We ran DFT (r2SCAN) on SrMoON₂ in No. 14 and found that its m* of holes at 6° from the normal to (001) is 0.91 m₀, its hole effective mass along b is 1.2 m₀ and its effective mass of holes at 6° to the a-axis is 2.4 m₀. When C₁₀H₄Cl₂N₂S in No. 2 is calculated with r2SCAN+rVV10, the average volume per atom is 12 Å^3/atom. When C10H4Cl2N2S (P-1) is measured, the volume is 13.25 Å³/atom (299 K, diffraction). When ZnInGa₂ in No. 11 is calculated with DFT (r2SCAN), the mean atoms-in-molecules (AIM) charge on Zn is -0.14 e, the mean atoms-in-molecules (AIM) charge on In is 0.27 e and the mean atoms-in-molecules (AIM) charge on Ga is -0.06 e. We ran r2SCAN+U on In₅Np₂Cl₁₂ in No. 12 and found that its mean In Bader volume is 28.7 Å^3, its mean Np Bader volume is 20.4 Å^3 and its mean Cl Bader volume is 30.4 Å^3.